DFT results

ZnSnN2 (space group R3m), -2% biaxial strain in the (0001) plane by r2SCAN → energy relative to the unstrained cell 11.94 meV/atom, mean in-plane stress, positive in tension -7.034 GPa
CrFePtPd (space group Pmm2), cell parameters taken from CrFePtNi by LDA → net moment 0.00 μB/atom
B2 NiAl (space group Pm-3m), -2.4% uniaxial strain along [001], other dimensions held by PET-OMat-S (machine-learned potential) (remark: without LO-TO splitting) → top optical phonon 309 cm-1
Mo3ReS8 (space group P-6m2), +2.4% equibiaxial strain in (0001) by PBE+D3(BJ) → lattice constant a 3.222 Å, lattice constant c 23.76 Å, density 5.679 g/cm³, mean distance to the nearest neighbour 2.409 Å, shortest distance from S to its first shell of neighbours 2.388 Å, longest distance from S to its first shell of neighbours 2.416 Å
ScIn2GaO6 (space group R3) by r2SCAN (remark: doubtful: it includes the strain energy of another functional's geometry) → energy of formation -2.35 eV/atom
Ga5AlN6 (space group P3m1) by PET-MAD-S 1.6 (machine-learned potential) → volume 11.2 Å³/atom
LuBiAl2O6 (space group P4/mmm) by PBEsol → lowest optical phonon at the zone centre (negative if imaginary) -246.2 cm⁻¹
IrCoSi4 (space group R-3m), 16 GPa by PBEsol → lattice constant a 3.750 Å, lattice constant c 38.15 Å, density 7.796 g/cm³, mean distance to the nearest neighbour 2.278 Å, mean distance from the Ir site to its 8 nearest neighbours 2.397 Å
zinc metasilicate (ZnSiO3) (space group C2/m) by rigid-ion Morse (force field) (remark: doubtful: it relaxed to a cell whose proportions differ from the given one's by over 8%) → volume 10.8 Å³/atom; vs lab value: ZnSiO3 (C2/c): volume 11.05 Å³/atom (diffraction)
NbWS2Te2 (space group P3m1) by PBE+D3(BJ) → bulk modulus 51 GPa
CsVMo2O8 (space group P-3m1), +4.5% shear strain between [11-20] and [0001] by PBEsol+U → net moment 0.17 μB/atom
Hg4STe3 (space group Pmm2) by Stillinger-Weber (force field) → volume 31.3 Å³/atom
BaPbOS (space group R3m) by PBE (remark: doubtful) → lattice constant c 20.47 Å
PdNiGeSi (space group Pmm2) by AM05 → density of states within about 0.2 eV of the Fermi level 0.295 states/eV per atom, mean Fermi velocity 6.481 10⁵ m/s
Hf3Ti2MoN6 (space group Pm), -0.8% equibiaxial strain in (010) by r2SCAN → lattice constant a 5.406 Å, lattice constant b 3.134 Å, lattice constant c 7.483 Å, density 10.63 g/cm³, mean distance to the nearest neighbour 2.135 Å, shortest distance from N to its first shell of neighbours 2.013 Å
Sc2InGaSe6 (space group R3), +2% biaxial strain in the (0001) plane, other dimensions held by rVV10 (remark: doubtful: the gap is so narrow that the bands may be inverted) → mean electron mass 0.42 m_e